Calculations on magnesium cadmium selenide (MgCdSe2) in P-4m2, No. 115 with DD-RSH-CAM yield a calculated bandgap energy of 2.90 eV.

Calculations on CuZr3N4 in I4/mmm with HSE06 yield a calculated bandgap energy of 0.00 eV.

Calculations on intermetallic Pd3Au in I4/mmm, No. 139 ((100) plane strained biaxially by -2.25%, remaining dimensions unchanged) with PBEsol+DMFT yield a calculated bandgap energy of 0.00 eV.

With HSE06, we obtain for sodium iron iodide (NaFeI4) in I-4, No. 82 (remark: not the ground state) a calculated bandgap energy of 2.27 eV.

With revM06, we obtain for tin silicide (SnSi7) in R3m, No. 160 ((0001) plane strained biaxially by -3%, remaining dimensions unchanged) a calculated bandgap energy of 1.19 eV.

With optB88-vdW, we obtain for barium tin sulfide (BaSnS2) in Pm, No. 6 a calculated bandgap energy of 0.89 eV. As measured, BaSnS2 (monoclinic, P21/c) has a band gap of 2.4 eV.

With WC, we obtain for intermetallic Ti5Ga in Cmmm, No. 65 a calculated bandgap energy of 0.00 eV.

With HSE06, we obtain for lanthanum scandium oxide (La3ScO6) in R-3, No. 148 a calculated bandgap energy of 5.64 eV.

With r²SCAN+rVV10, we obtain for IrPS in P213 a calculated bandgap energy of 2.08 eV.

With HSE06, we obtain for alpha-GaN (under +6.75% shear between [11-20] and [1-100]) a calculated bandgap energy of 2.97 eV. Experiment gives unstrained GaN (2H, P63mc) a band gap of 3.39 eV (300 K).

Calculations on strontium ruthenium oxide (SrRu2O6) in P-31m, No. 162 with optB88-vdW yield a calculated bandgap energy of 0.00 eV. Measurements on SrRu2O6 (P-31m) find a band gap of 0.4 eV (single crystal, 10 K, Ru L3 RIXS).

Calculations on In2BAlSb4 in Pm with HSE06 yield a calculated bandgap energy of 0.00 eV.

Calculations on lithium tantalum oxide (Li7TaO6) in R3, No. 146 with rev-vdW-DF2 yield a calculated bandgap energy of 4.61 eV.

With HSE12s+SOC, we obtain for lithium bismuth fluoride (Li5BiF8) in C2/m, No. 12 a calculated bandgap energy of 5.47 eV.

Calculations on vanadium selenide (V2Se) in P4/nmm, No. 129 (keeping the Ta2Se lattice) with HSE06+D3(BJ) yield a calculated bandgap energy of 0.00 eV.

With HISS, we obtain for LaRu2Si2B in P4/mmm (on the lattice of LaRu2Al2B) a calculated bandgap energy of 0.00 eV.

Calculations on Mg2ZnHg3Se3Te3 in Cm, No. 8 with PBEsol (remark: doubtful: the gap is so narrow that the bands may be crossed or inverted) yield a calculated bandgap energy of 0.02 eV.

Calculations on GaBNAs in Amm2, No. 38 with r²SCAN+D3(BJ) yield a calculated bandgap energy of 1.76 eV.

Calculations on Ca2NF in Fd-3m, No. 227 with HSE06 yield a calculated bandgap energy of 3.00 eV.

Calculations on CdInSbS in Cm, No. 8 with HSE06 yield a calculated bandgap energy of 0.34 eV.

Calculations on La4SiSeS2 in P2/m, No. 10 (keeping the Y4SiSeS2 lattice) with PBEsol yield a calculated bandgap energy of 0.00 eV.

Calculations on ScClI2 in C2/m, No. 12 with rev-vdW-DF2 yield a calculated bandgap energy of 1.86 eV.

With HSE12s, we obtain for Ti6AlSiC4 in P-6m2, No. 187 a calculated bandgap energy of 0.00 eV.

With HSE06, we obtain for AgPbSeI in R3m, No. 160 a calculated bandgap energy of 1.87 eV.